Calculated properties

r²SCAN gives trigonal CaCd2Sb2 (P-3m1) (remark: without LO-TO splitting) an ω_max(Γ) of 167 1/cm.

LDA predicts that CuPt-ordered Ga0.5Al0.5As (at 0.5 GPa) (remark: without LO-TO splitting) has an ω_max(Γ) of 369 1/cm.

PBEsol gives monoclinic Ag2AsO3F (C2/c) (remark: without LO-TO splitting) an ω_max(Γ) of 788 1/cm.

PBE+D3(BJ) predicts that tetragonal PbZnTe2 (P-4m2) (remark: without LO-TO splitting) has an ω_max(Γ) of 162 1/cm.

EAM (force field) predicts that Al2NiCu (Fm-3m) (remark: without LO-TO splitting) has an ω_max(Γ) of 257 1/cm.

MACE-MPA-0 (machine-learned potential) gives trigonal LaYSe3 (P3m1) (remark: without LO-TO splitting) an ω_max(Γ) of 186 1/cm.

PBEsol gives tetragonal GaSe (I4/mcm) (remark: without LO-TO splitting) an ω_max(Γ) of 274 1/cm. When GaSe (ε, P-6m2) is measured, the highest zone-centre phonon is 308 cm⁻¹ (298 K, A1' mode, Raman).

LDA predicts that rhombohedral PbBi2SnO6 (R3) (remark: without LO-TO splitting) has an ω_max(Γ) of 562 1/cm.

PET-MAD-S 1.6 (machine-learned potential) predicts that orthorhombic TiZr2NbSi4 (Pmmm) (remark: without LO-TO splitting) has an ω_max(Γ) of 364 1/cm.

CHGNet 0.3.0 (machine-learned potential) gives rhombohedral TiBiLa2O6 (R3) (remark: without LO-TO splitting) an ω_max(Γ) of 448 1/cm.

EAM (force field) gives tetragonal WPt (P4/mmm) (-1.5% uniaxial strain along [110]) (remark: without LO-TO splitting) an ω_max(Γ) of 149 1/cm.

SevenNet-0 (machine-learned potential) predicts that rhombohedral La2PbHfO6 (R-3) (remark: without LO-TO splitting) has an ω_max(Γ) of 621 1/cm.

PBEsol gives Cd6SSe3Te2 (P3m1) (remark: without LO-TO splitting) an ω_max(Γ) of 205 1/cm.

PET-OMat-S (machine-learned potential) predicts that Hg5S3SeTe (R3m) (remark: without LO-TO splitting) has an ω_max(Γ) of 253 1/cm.

LDA predicts that spinel CdAl2S4 (remark: without LO-TO splitting) has an ω_max(Γ) of 449 1/cm. Measurements on CdAl2S4 (I-4) find a highest zone-centre phonon of 446.9 cm⁻¹ (single crystal, Raman scattering at room temperature).

PBEsol gives cubic RuTi (Pm-3m) (on the lattice of RuZr) (remark: without LO-TO splitting) an ω_max(Γ) of 131 1/cm.

PBE predicts that tetragonal TiMoCoAl5 (P4/mmm) (remark: without LO-TO splitting) has an ω_max(Γ) of 376 1/cm.

PBE+D3(BJ) predicts that trigonal Mg2AsCl (P3m1) (+1.2% biaxial strain in the (0001) plane) (remark: without LO-TO splitting) has an ω_max(Γ) of 351 1/cm.

PET-OMat-S (machine-learned potential) predicts that orthorhombic TaNbAsP (Imm2) (remark: without LO-TO splitting) has an ω_max(Γ) of 367 1/cm.

PET-OMat-S (machine-learned potential) predicts that rhombohedral ordered AgSe0.5S0.5 (R-3m) (remark: without LO-TO splitting) has an ω_max(Γ) of 203 1/cm.

PET-OMAD-S (machine-learned potential) gives trigonal ordered Sn1.5Si3.5C (P3m1) (remark: without LO-TO splitting) an ω_max(Γ) of 775 1/cm.

PET-OMat-S (machine-learned potential) predicts that hexagonal Mg10LiPb (P-62m) (remark: without LO-TO splitting) has an ω_max(Γ) of 263 1/cm.

PBE predicts that MoOS (F-43m) (remark: without LO-TO splitting) has an ω_max(Γ) of 385 1/cm.

rev-vdW-DF2 predicts that WMoSe4 (P-6m2) (+0.8% biaxial strain in the (0001) plane) (remark: without LO-TO splitting) has an ω_max(Γ) of 340 1/cm.